CrAu4 (space group C2/m, no. 12) | HSE | net magnetization: 0.00 μB per atom
MnCoAl4 (space group P4/mmm, no. 123) | GGA-PBEsol | net magnetization: 0.23 μB per atom
TiMnTe4 (space group P-3m1), at 0.5 GPa | HISS | net magnetization: 0.52 μB per atom
CdVO3 (space group Cmcm, no. 63) | HISS | net magnetization: 0.20 μB per atom; vs experiment: CdVO3 (Pnma): net moment 0.2 μB/atom (roughly, at 2 K, by SQUID magnetometry, on a polycrystal)
Mn3SnGe2 (space group P6/mmm, no. 191) | vdW-DF-C09 | net magnetization: 0.97 μB per atom
LuScCu4O8 (space group I-4, no. 82) | HSE | net magnetization: 0.14 μB per atom
Ce2NBi (space group P4/nmm, no. 129) | r²SCAN | net magnetization: 0.48 μB per atom
CrSnO2 (space group P63/mmc, no. 194), +1.5% biaxial strain in the (11-20) plane, other dimensions held | HSE | net magnetization: 0.74 μB per atom
Ba2V3O9 (space group P21, no. 4), -1% biaxial strain in the (001) plane | HSE12 | net magnetization: 0.07 μB per atom
HfVSi2O7 (space group C2, no. 5) | AM05 | net magnetization: 0.27 μB per atom
NbCoNiAl (space group F-43m) | mBEEF | net magnetization: 0.42 μB per atom
Cd2MnS3 (space group P63mc, no. 186) | HISS (remark: not the ground state) | net magnetization: 0.83 μB per atom
CoIn (space group Pm-3m, no. 221) | PBEsol+SOC | net magnetization: 0.21 μB per atom
MnCoPtNi (space group Pmmm, no. 47), +1.5% biaxial strain in the (001) plane, other dimensions held | WC | net magnetization: 1.50 μB per atom
CuC4N2H4Cl2 (space group C2/m, no. 12), at 6 GPa | vdW-DF | net magnetization: 0.08 μB per atom
Cu2NiZrO4 (space group P2/m, no. 10) | vdW-DF-cx | net magnetization: 0.25 μB per atom
CrFe2I6 (space group C2/m, no. 12) | rVV10 | net magnetization: 1.15 μB per atom
LaEu3Po4 (space group Pm-3m, no. 221) | GGA-PBEsol | net magnetization: 2.63 μB per atom
FeRhCoSi (space group F-43m), +2% uniaxial strain along [001] | r2SCAN+rVV10 | net magnetization: 1.40 μB per atom
TbY2Si6 (space group R-3m, no. 166) | WC (remark: not the ground state; doubtful: the run may have ended in a false, metastable or unconverged electronic or spin state) | net magnetization: 0.00 μB per atom
HfVS2Se2 (space group P2/m) | r²SCAN | net magnetization: 0.18 μB per atom
TiGaO3 (space group R-3, no. 148) | r²SCAN | net magnetization: 0.20 μB per atom
EuC2 (space group I4/mmm), +2% biaxial strain in the (001) plane | r²SCAN | net magnetization: 2.28 μB per atom; vs experiment: unstrained EuC2 (C2/c): saturation moment per atom 2.233 μB (ceramic, 2.5 K, vibrating sample magnetometry up to 14 T)
Fe7Ni (space group Im-3m, no. 229) | GGA-PBEsol | net magnetization: 2.11 μB per atom